- Ti-Pd-Pt compound Ti2Pd3Pt3 (P63/mmc): r2SCAN E_form -0.81 eV/atom
- lithium strontium aluminum silicide (LiSr2AlSi2) (Pmc21): r2SCAN D_calc 3.11 g/cc, energy above the convex hull of competing phases 38 meV per atom, atomization energy per atom 3.47 eV/atom, density of states at the Fermi level 0.03 per eV per atom
- indium selenide (In2Se3) (Cm): r2SCAN volume 34.4 Å³ per atom; vs experiment: In2Se3 (R-3m): volume 27.85 Å³/atom (diffraction)
- InPS4 (I-4): r2SCAN volume 25.0 Å³ per atom; vs experiment: volume 23.87 Å³/atom (diffraction)
- HfHg (P4/nmm): r2SCAN E_form -0.08 eV/atom
- thorium bismuth antimonide (ThBiSb) (Pnma): r2SCAN volume 31.2 Å³ per atom
- cesium gold sulfide (CsAuS) (Cmcm): r2SCAN calculated bandgap 2.19 eV
- Sc4CS3 (R-3m): r2SCAN magnetic moment 0.00 Bohr magnetons per atom
- 1T-TiS2 (P-3m1): HSE06 calculated bandgap 0.64 eV; vs experiment: band gap 0.2 eV (approximate, degenerate semiconductor)
- LaThN2Cl (P3m1): r2SCAN D_calc 6.89 g/cc, energy above the convex hull of competing phases -74 meV per atom, atomization energy per atom 6.31 eV/atom
- ReZn (P-6m2): r2SCAN logarithmic moment ω_log of the Eliashberg spectral function at the r2SCAN level 15.0 meV, clean-limit London penetration depth (r2SCAN) 57 nm, ξ0 (clean limit, r2SCAN) 110 nm, superconducting gap variation over the Fermi surface (r2SCAN) 82 %, twice the first moment of the Eliashberg function α²F(ω) in r2SCAN 184 meV²
- thallium zirconium sulfide (Tl2ZrS3) (P21/m): r2SCAN maximum eigenvalue of the hole effective-mass tensor 1.25 m_0, energy separation to the next band at the valence band maximum 0.53 eV, minimum interband spacing to the next-higher band over near-edge electron states 0.15 eV, smallest energy separation to the next band among states near the valence band maximum 0.42 eV, larger of the average electron and hole effective masses 1.29 m_0
- Th-Ru compound Th3Ru (Pnma): r2SCAN D_calc 11.67 g/cc, energy above the convex hull of competing phases 35 meV per atom, atomization energy per atom 6.34 eV/atom, density of states at the Fermi level 1.01 per eV per atom
- Cu4GeS4 (P21/c): HSE06 calculated lowest direct bandgap 1.53 eV
- sodium barium antimonide (NaBaSb) (P63/mmc): PBE E_form -0.83 eV/atom
- CsHBr2 (Pnma): the Bethe-Salpeter equation (on r2SCAN's bands) ΔEST 762.9 meV, Bethe-Salpeter binding energy Eb of the first singlet exciton 1.132 eV, E(first non-dark singlet) − E(S1) 5 meV
- NaTiO(BO3) (Pnma): r2SCAN optical permittivity ε_opt 3.83, lowest optical phonon frequency at Γ -9 cm^-1, top of the phonon spectrum at Γ with the LO–TO correction applied 1362 cm^-1
- sodium tantalum nitride (NaTaN2) (R-3m): r2SCAN, harmonic min. optical phonon freq. at Γ (DFT-r2SCAN, neg. if imag.) -55 cm^-1, highest Γ-point phonon frequency without LO-TO splitting (r2SCAN) 679 cm^-1, softest cell-doubling zone-boundary phonon in r2SCAN (imaginary frequencies given as negative) -55 cm^-1, frequency of the leading phonon instability in r²SCAN (negative, 0 if no mode is unstable) -55 cm^-1, highest lattice vibrational frequency from the r2SCAN meta-GGA 719 cm^-1
- lithium magnesium phosphide (Li4MgP2) (Pmm2): r2SCAN electron effective mass in the lightest direction 0.38 m_0, heaviest principal electron mass 0.53 m_0, electron density-of-states effective mass 0.51 m_0, CB to CB+1 separation ΔE at the CBM k-point 0.04 eV, minimum interband spacing to the next-higher band over near-edge electron states 0.04 eV, energy of the lowest opposite-spin conduction state above the conduction band minimum 0.00 eV
- magnesium hafnium niobium nitride (MgHfNb2N4) (P-3m1): r2SCAN volume 10.8 Å³ per atom
- Y-Pb-Sn compound YPbSn2 (P4/mmm): r2SCAN volume 26.9 Å³ per atom
- Suzuki phase Li6MgF8: r2SCAN volume 8.9 Å³ per atom
- Be(OH)F (Pna21): r2SCAN E_form -2.48 eV/atom
- Na2LiSbSe3 (P213): HSE06 calculated bandgap 2.70 eV